DFT results

Within DFT-LDA, tetragonal PbTiO₃ is found to have a computed VBM–CBM gap of 1.59 eV.
Within DFT-LDA, Ti3ReNi2 (P4/mmm) is found to have a volume of 13.3 Å³/atom.
Within r2SCAN+D3(BJ), Ba₂ZnCd₃Al₂Si₂ (C2, monoclinic) is found to have a volume of 23.4 Å³/atom.
Sr₂Ge₃Al₅ (P4̄m2, tetragonal) was studied in WC, where its ΔHf equals -0.25 eV/atom.
SrCaYAgSe₄ (P2/m, monoclinic) was studied in HSE06 hybrid DFT, where its computed smallest valence-to-conduction band gap at the same k-point equals 2.238 eV.
RbNaPtH2 (R3m) was studied in DFT-LDA, where its ΔHf equals -0.25 eV/atom.
Al2GeSe (I-42d) (+1% biaxial strain in the (001) plane) was studied in r2SCAN meta-GGA, where its lowest optical-branch frequency at the BZ center (negative for an imaginary mode) equals 95.04 cm^-1, its ⟨ε∞⟩ equals 9.264 and its direction-averaged n(0) equals 3.044.
rhombohedral LaGaO3 (R-3c) (+3.6% uniaxial strain along [1-100]) was studied in HSE06+BSE, where its refractive index at 589 nm including excitonic effects equals 2.194.
LaRh₂Zn₂B (P4/mmm, tetragonal) was studied in AM05, where its volume equals 16.0 Å³/atom.
Within HSE06 hybrid DFT, VMo₃Cu₄Al₄ (I4mm, tetragonal) (at 4 GPa) is found to have a computed VBM–CBM gap of 0.00 eV.
Within DFT (PBEsol), BiTeS (P1, triclinic) (remark: doubtful: the cell and its end members may not have kept one structure) is found to have an enthalpy of mixing ΔH_mix from the P1̄ end members BiS₂ and BiTe₂ of 26.13 meV atom⁻¹.
Within WC, MgHf₂Ti (P4/mmm, tetragonal) is found to have a lowest optical-branch frequency at the BZ center (negative for an imaginary mode) of 81.28 cm^-1.
Hf₃GeO₈ (P4̄3m, cubic) was studied in r2SCAN meta-GGA (remark: without LO-TO splitting), where its highest-frequency Γ mode without LO–TO splitting equals 763 cm^-1.
TiSiC₂ (P3m1, trigonal) was studied in PET-OMAD-S (machine-learned potential), where its ΔHf equals -0.10 eV/atom.
MgCd₄O₅ (I4/m, tetragonal) (+2% biaxial strain in the (100) plane) was studied in DFT (PBEsol), where its N(E) within ~0.2 eV of EF equals 0.114 states/eV per atom, its ΔE vs. the undeformed cell equals 5.990 meV atom⁻¹ and its ⟨σ∥⟩ (tension positive) equals 3.756 GPa.
Within r2SCAN+SOC, K₂Li₄BiSb (Pmm2, orthorhombic) is found to have a direction-averaged hole mass mh (harmonic mean) of 0.301 mₑ.
Within PET-OMAD-S (machine-learned potential), KLiTe (P6₃/mmc, hexagonal) is found to have a volume of 30.2 Å³/atom. Experiment gives KLiTe (P4/nmm) a volume of 30.12 Å³/atom (diffraction).
BaSrCd₂Zn₂ (P3̄m1, trigonal) was studied in r2SCAN meta-GGA, where its volume equals 29.3 Å³/atom.
Sc3Ni2Zn (P4/mmm) (+1.2% biaxial strain in the (100) plane) was studied in DFT (PBEsol), where its volume equals 16.3 Å³/atom.
Within BEEF-vdW, Lu₃Ni₂Au (P4/mmm, tetragonal) is found to have a bulk modulus B of 89 GPa.
Within B3LYP, Ti₂Pt₂GeSi (R3m, rhombohedral) is found to have a computed VBM–CBM gap of 2.03 eV.
infinite-layer CaCuO₂ (+1.5% uniaxial strain along [110]) was studied in PET-MAD-S 1.6 (machine-learned potential), where its lowest optical-branch frequency at the BZ center (negative for an imaginary mode) equals 119.1 cm^-1.
Within HSE06 hybrid DFT, BeCuGaS₃ (Cm, monoclinic) (on the lattice of BeCuGaSe3) is found to have a computed smallest valence-to-conduction band gap at the same k-point of 1.915 eV.
Within r2SCAN meta-GGA, In2Al5As4Bi3 (R3m) is found to have a ΔHf of -0.26 eV/atom.
MgTi2Rh3 (P4/mmm) was studied in DFT (PBEsol), where its volume equals 14.6 Å³/atom.
Ti3Pb (Cmcm) was studied in DFT (PBEsol), where its volume equals 17.9 Å³/atom.
ScRuNiSn (F4̄3m, cubic) was studied in MS2, where its N(E) within ~0.2 eV of EF equals 0.788 states/eV per atom and its mean Fermi speed equals 3.372 10⁵ m/s.
Within DFT-LDA, V₂Zn₅Fe (C222, orthorhombic) (on the lattice of V2AlZn5) (remark: doubtful) is found to have a N(E) within ~0.2 eV of EF of 0.925 states/eV per atom, a spin polarisation in the vicinity of the Fermi level of -18.78 % and a maximum local spin moment of 2.091 Bohr magnetons.
Within r2SCAN meta-GGA, Li₂BaSrAs₂ (P3̄m1, trigonal) is found to have a direction-averaged hole mass mh (harmonic mean) of 0.293 mₑ.
GaNbO₄ (F4̄3m, cubic) was studied in DD-RSH-CAM, where its computed VBM–CBM gap equals 9.43 eV.
Within HSE06 hybrid DFT, Al₅As₂Sb₃ (Imm2, orthorhombic) is found to have a computed VBM–CBM gap of 1.40 eV.
Within HISS+SOC, Ba₅Bi₂O₂ (P4/mmm, tetragonal) is found to have a second-order elastic constant C44 of 18.09 GPa and a Poisson's ratio (Hill) of 0.314.